potassium hexafluoroiridate(V) (KIrF6) (space group No. 166) was studied in SevenNet-0 (machine-learned potential), where its bulk modulus equals 16 GPa.
Ag3Mo5 (space group No. 12) was studied in WC, where its volume equals 16 Å³/atom.
Within HISS, manganese germanium nitride (MnGeN2) (space group No. 194) is found to have a magnetic moment of 0.8 μB/atom.
PdSiSe (space group Pca21) (on the lattice of PdSiS) was studied in PET-MAD-S 1.6 (machine-learned potential), where its shear modulus (Hill average) equals 66.18 GPa, its Young's modulus (Hill average) equals 175.4 GPa, its Poisson's ratio (Hill average) equals 0.325, its longitudinal speed of sound in a polycrystal equals 5.987 km/s, its transverse speed of sound in a polycrystal equals 3.047 km/s and its elastic Debye temperature equals 398.7 K.
Within HSE, Ga2Cu2YBa (space group No. 164) (remark: doubtful: it includes the strain energy of another functional's geometry) is found to have a formation energy of -0.4 eV/atom.
Within r²SCAN, CuNiCoZr (space group No. 47) is found to have a volume of 13 Å³/atom.
ordered Mn3Si1.5Ge0.5 (space group No. 160) (P = 6 GPa) was studied in GGA-PBEsol, where its lattice constant a equals 4.868 Å, its lattice constant c equals 17.67 Å, its density equals 6.682 g/cm³, its mean distance to the nearest neighbour equals 2.399 Å, its shortest distance from Si to its first shell of neighbours equals 2.383 Å and its longest distance from Si to its first shell of neighbours equals 2.456 Å.
GaInS3 (space group No. 169) ([0001] axis strained by -4.5%, remaining dimensions unchanged) was studied in TASK, where its theoretical band gap equals 3.4 eV. In experiments on unstrained GaInS3 (P61), the band gap is 2.73 eV (imaging spectroscopic ellipsometry).